Simulation summary

According to DFT (r2SCAN), Sn7Ni2Ce3 (Cmmm, No. 65) has a ΔE_f of -0.61 eV per atom.

At the r²SCAN+rVV10 level, the (102) facet of D0a Ni3Ta (no spin) shows a surface energy of 3.05 J/m2.

According to derived from HSE06, and from the study of self-trapping (r²SCAN+rVV10, with the carrier's self-interaction removed), Na3ScCl6 (P21/c) has a calculated band gap minus the self-trapped hole level depth of 2.93 eV.

At the DFT (r2SCAN) level, Nb2Ca4O9 (P21/c, No. 14) shows a bulk modulus B_0 of 130 GPa.

According to RPBE, the (10-11) facet of Rh3Se8 (R-3, No. 148) has a hydrogen adsorption energy calculated with the RPBE functional of -0.25 eV, an oxygen adsorption energy calculated with the RPBE functional of 1.82 eV and a RPBE adsorption energy of H relative to that of O of -2.07 eV.

At the r²SCAN+rVV10 level, chalcopyrite BeSiAs2 (I-42d, No. 122) shows a mean atomic volume of 18.8 Å3/atom.

At the DFT (r2SCAN) level, BeRh8Y2Ge12 (P-42m, No. 111) (no spin) shows a ΔE_f of -0.45 eV per atom.

According to DFT (r2SCAN), the (111) facet of SnZrMg2 (P4/mmm, No. 123) (remark: on (111), next to Mg and Zr) has a r2SCAN final-state (FS) energy of H2 split into neighbouring adsorbates of -1.92 eV.

At the hybrid DFT (HSE06) level, Hg3SiS2F6 (P-3m1) shows a calculated electronic band gap of 4.39 eV.

At the r²SCANh level, Cu3Er3Sb4 (I-43d, No. 220) shows a ΔE_f of -0.86 eV per atom.

At the DFT (r2SCAN) level, Bi2CoZr4 (I4/mcm, No. 140) shows a mean atomic volume of 23.1 Å3/atom.

According to PET-MAD, Ga3Ta5 (I4/mcm, No. 140) (temperature: 1600) has a maximum minus minimum axial CTE (300–1600 K, uMLIP MD) of 1.6 ppm/K.

According to DFT-PBEsol, the (22-43) facet of hexagonal C40 titanium disilicide has a workfunction of 4.18 eV. As measured, TiSi2 (Fddd) has a work function of 4 eV (approximate mid-value of reported values).

At the r²SCAN+rVV10 level, the (100) facet of Bi4K4Cs (C2/m, No. 12) shows a surface energy of 0.21 J/m2.

According to DFT (r2SCAN), Ba24Sc23O60As (Pm, No. 6) has a total magnetic moment per atom of 0.00 Bohr magnetons per atom.

According to r²SCAN+rVV10, the (110) facet of Ga3Ca7N2 (Cmmm, No. 65) has a surface energy of 0.84 J/m2.

According to DFT (r2SCAN), HgThN (P21/m) has a ΔE_f of -1.31 eV per atom.

At the PBE0 level, CuAg2PO4 (P1, No. 1) shows a calculated electronic band gap of 2.44 eV.

At the PET-OMAD, anharmonic (SCPH), on a structure that the potential relaxed and DFT didn't level, Al4In4Cu8Te15S (P1, No. 1) (temperature: 300) shows a degree of anharmonicity σ at 300 K from SCPH with a machine-learning interatomic potential, neglecting zero-point vibrations of 0.27.

According to r²SCAN+U with independent particles and HSE06's gap, MnCs4F6 (R-3c, No. 167) (gap: HSE06, wavelength: 589, thickness: 500) has a variation of the optical absorption onset with polarisation of 0.10 eV, an optical absorption coefficient α at 589 nm of 0.00 per μm, a photovoltaic efficiency limit for an absorber thickness of 500 nm of 0.0 %, an independent-particle electronic dielectric constant of 2.35 and a V-number of 71.0.

At the r²SCAN+rVV10 level, SiSe (Cmc21) shows a bulk modulus B_0 of 30 GPa.

According to DFT (r2SCAN), the (001) surface of TbNi9In2 (P4/mbm) has an E_ad of H using r²SCAN of -0.51 eV, an E_ad of O using r²SCAN of -0.20 eV and a r²SCAN adsorption energy difference ΔE_H* − ΔE_O* of -0.31 eV.

According to r²SCAN+rVV10, orthorhombic calcium stannate has a calculated electronic band gap of 3.31 eV. Experimentally, CaSnO3 (Pnma) has an optical gap of 4.44 eV (at an unstated temperature).

At the DFT (r2SCAN) level, AlPd4Si (Pmc21, No. 26) (slab: large) (remark: −1.16 eV on another face) shows an E_ad of S using r²SCAN of -1.688 eV.

At the DFT (r2SCAN) level, wolframite-type indium vanadate (P2/c, No. 13) shows a mean atomic volume of 11.0 Å3/atom. In the lab, InVO4 (Cmcm) shows a volume of 13.53 Å³/atom (diffraction).

According to hybrid DFT (HSE06), Bi3SbO7 (P-1) has a calculated min. direct gap of 3.59 eV and a calculated E_g^SOC of 3.24 eV. In experiments on it, the band gap is 2.71 eV (powder, UV-vis diffuse reflectance).

According to DFT (r2SCAN), IrMnZr (Imma, No. 74) has a highest magnetic moment on any atom of 3.17 Bohr magnetons, a saturation magnetic polarisation J_s of 0.00 T, a Fermi-level spin polarization magnitude of 0.00 % and a FM stabilisation energy against the most favourable competing order of -76 meV per magnetic atom.

At the r²SCAN+rVV10 level, WZ aluminum arsenide shows a mean atomic volume of 22.7 Å3/atom. Experiment gives AlAs (F-43m) a volume of 22.67 Å³/atom (diffraction).

According to G0W0 from r²SCAN (with r²SCAN's spin-orbit coupling added), rhombohedral potassium niobate has a calculated minimum direct band gap (G0W0+SOC) of 4.85 eV and a calculated offset of the smallest direct gap above the band gap in G0W0 with SOC of 0.93 eV.

At the the study of a defect in DD-RSH-CAM (with r²SCAN+rVV10's lattice and size correction) level, Ga incorporated on the Te sublattice (GaTe) in InSiTe3 (P-31m, No. 162) shows a donor level below the CBM (DD-RSH-CAM) of 0.26 eV, a DD-RSH-CAM acceptor ionisation energy of the defect, measured from the valence band edge of 0.80 eV and a DD-RSH-CAM depth of the defect's deepest level from the nearer band edge of 0.26 eV.

At the r²SCAN+rVV10 level, RuCuO4 (Pnc2, No. 30) shows a highest magnetic moment on any atom of 1.04 Bohr magnetons, a saturation magnetic polarisation J_s of 0.00 T and a Fermi-level spin polarization magnitude of 0.00 %.

At the DFT (r2SCAN) level, Tc4CeP2 (Cmmm, No. 65) shows a D_calc of 8.87 g/cm3, a signed distance to the hull of all other phases (positive above) of -67 meV/atom, a cohesion energy of 5.91 eV per atom and a N(E_F) of 0.78 per eV per atom.